Calculated properties

Crystal  Symmetry  System  observed  Functional  Remark  Result
AsSb  R3m  (11-20)-oriented surface, 10.1 Å film  -  LDA  -  electron affinity 4.6 eV
Al2Co3Fe  P-3m1  -  -  r2SCAN+rVV10  -  density of states within about 0.4 eV of the Fermi level 0.379 states/eV per atom; spin polarisation near the Fermi level 13.24 %; largest spin moment on one atom 2.892 μB
Mo2O9W  Cmmm  -  -  r2SCAN+rVV10  doubtful: the gap is so narrow that the bands may be inverted  hole mass (harmonic mean over directions) 1.831 m_e
CN3Ta2W2  P3m1  (11-20)-oriented surface, 4.4 Å film  -  PBEsol  -  mean distance to the nearest neighbour 2.078 Å; distance between the film's outermost nuclei 2.797 Å; shortest distance between two atoms 2.040 Å
O6PbSrTi2  Pmm2  -  -  PBEsol  -  lattice constant a 3.886 Å; lattice constant b 7.786 Å; lattice constant c 4.005 Å
Pb5S4Se  R-3m  (11-20) surface, 8.6 Å film  -  BLYP  -  theoretical band gap 1.3 eV
Sn3SeTe2  P-3m1  neutral Te vacancy, 24-atom cell, from the pure elements  -  SevenNet-l3i5 (machine-learned potential)  -  formation energy 1.6 eV
Ga3Nb3N8  P-6  In substituting for Ga, 1 in 6  -  revPBE  doubtful  theoretical gap between filled and empty levels 0.636 eV
PdPtSi2  Pmc2_1  (010)-oriented surface, 18.2 Å film  -  rev-vdW-DF2  -  work function 5.1 eV
wurtzite HgTe  -  -  HgTe (F-43m): volume 33.50 Å³/atom (diffraction)  Stillinger-Weber (force field)  -  volume 34 Å³ per atom
ordered Hf0.5Ti0.5Ge  P2_1/m  (010)-oriented surface, 9.5 Å film  -  PBEsol  -  theoretical band gap 0.0 eV
Mo2W  P-3m1  (0001)-oriented surface, 8.2 Å film  -  r2SCAN+rVV10  -  work function 4.2 eV
Al3GaN3P  P3m1  -  -  MACE-MPA-0 (machine-learned potential)  -  formation energy -1.0 eV per atom
211 MAX phase AlCZr2  -  -  -  PBE  doubtful: it includes the strain energy of another functional's geometry  formation energy -0.7 eV per atom
α-cristobalite GeO2  P4_12_12  substitutional B impurity at the Ge site, 1 in 8  -  PBEsol+D3(BJ)  -  substitution energy -0.2 eV
ScInO3  C2/m  (100) surface, 11.5 Å film  -  PBE  -  electron affinity 4.2 eV